Crystal & Space group & System & Method & Remark & Result & expt. \\
\hline
CsCl-type LiAu & Pm-3m & - & WC & - & D(E) averaged from about 0.2 eV below to about 0.2 eV above E$_F$ 0.244 states/eV per atom; avg. Fermi velocity v$_F$ 10.95 10⁵ m/s & - \\
CoAl & Pm-3m & on the lattice of IrAl & PBE & - & D(E) averaged from about 0.2 eV below to about 0.2 eV above E$_F$ 0.629 states/eV per atom; avg. Fermi velocity v$_F$ 2.584 10⁵ m/s; Hill shear modulus 64.40 GPa; E$_{Hill}$ 154.2 GPa; elastic stiffness c11 138.4 GPa; elastic stiffness c44 88.23 GPa & unstrained CoAl (B2, Pm-3m): Young's modulus 294 GPa \\
NiRu$_3$ & P$\bar{6}$m2 & - & WC & - & D(E) averaged from about 0.2 eV below to about 0.2 eV above E$_F$ 0.978 states/eV per atom; avg. Fermi velocity v$_F$ 4.175 10⁵ m/s & - \\
CuC$_6$ & P6/mmm & - & PBE & - & D(E) averaged from about 0.2 eV below to about 0.2 eV above E$_F$ 0.288 states/eV per atom & - \\
PbSiGe2 & P3m1 & - & LDA & - & D(E) averaged from about 0.2 eV below to about 0.2 eV above E$_F$ 0.090 states/eV per atom; Hill shear modulus 39.20 GPa; E$_{Hill}$ 97.11 GPa; elastic stiffness c11 117.4 GPa; elastic stiffness c12 38.46 GPa; elastic stiffness c13 25.74 GPa & - \\
Ni$_6$FePt & Fm$\bar{3}$m & - & PBE & - & D(E) averaged from about 0.2 eV below to about 0.2 eV above E$_F$ 1.108 states/eV per atom; spin polarization near E$_F$ -69.93 %; maximum spin magnetic moment on a single atom 3.044 μ_B & - \\
WTaSe$_4$ & - & two-dimensional (2D) nanosheet, using the TaWS$_4$ cell parameters & r2SCAN & - & D(E) averaged from about 0.2 eV below to about 0.2 eV above E$_F$ 0.599 states/eV per atom & - \\
MoMnSr$_2$O$_6$ & Fm$\bar{3}$m & at a pressure of 4.5 GPa & vdW-DF-cx & doubtful & D(E) averaged from about 0.2 eV below to about 0.2 eV above E$_F$ 0.279 states/eV per atom; spin polarization near E$_F$ -45.19 %; maximum spin magnetic moment on a single atom 1.923 μ_B & MoMnSr2O6 (P21/c) at ambient pressure: ordered moment 4.17 μB (for Mn, 1.8 K, neutron powder diffraction) \\